Sr2AlRhO6 [Fm-3m] / DFT-r2SCAN / mean atomic volume 11.3 Å³ per atom
Eu3(PO4)2 [P-3] / DFT-r2SCAN / mean atomic volume 16.7 Å³ per atom
Sc<sub>3</sub>SbI<sub>6</sub> [Cm, #8] / rev-vdW-DF2 / mean atomic volume 38.4 Å³ per atom
HfSiCl [P4/nmm, #129] / r2SCAN+rVV10 / mean atomic volume 18.6 Å³ per atom
MgBeSc<sub>2</sub>O<sub>5</sub> [P2/m, #10] / DFT-PBE / mean atomic volume 10.9 Å³ per atom
Na<sub>2</sub>Sb<sub>2</sub>(C<sub>2</sub>O<sub>4</sub>)F<sub>6</sub> [C2/c, #15] / r2SCAN+rVV10 / mean atomic volume 13.4 Å³ per atom; vs lab value: volume 13.81 Å³/atom (diffraction)
ZrTi3Be2B2 [Pmm2] / DFT-r2SCAN / mean atomic volume 12.5 Å³ per atom
YIr [Fm-3m] / DFT-r2SCAN / mean atomic volume 22.6 Å³ per atom; vs lab value: YIr (Pm-3m): volume 19.65 Å³/atom (diffraction)
Tb<sub>2</sub>Rh<sub>3</sub>Si [R-3m, #166] / DFT-r2SCAN / mean atomic volume 17.2 Å³ per atom
YFeSnH [P4/nmm, #129] / DFT-r2SCAN / mean atomic volume 16.6 Å³ per atom
Zr6RuRhCu [#108] / DFT-PBE / mean atomic volume 19.6 Å³ per atom
Ti<sub>6</sub>RhGe [F4<sub>1</sub>32, #210] / DFT-PBEsol / mean atomic volume 15.3 Å³ per atom
MgZr<sub>5</sub>Cu<sub>2</sub> [P4/mmm, #123] / DFT-r2SCAN / mean atomic volume 20.0 Å³ per atom
La2In2I [P63/mmc] / DFT-PBE / mean atomic volume 32.8 Å³ per atom
NaMn<sub>2</sub>Cd<sub>2</sub>P<sub>3</sub> [R3m, #160] / r2SCAN+rVV10 / mean atomic volume 20.6 Å³ per atom
CdNpF<sub>6</sub> [P2<sub>1</sub>/m, #11] / DFT-r2SCAN / mean atomic volume 12.5 Å³ per atom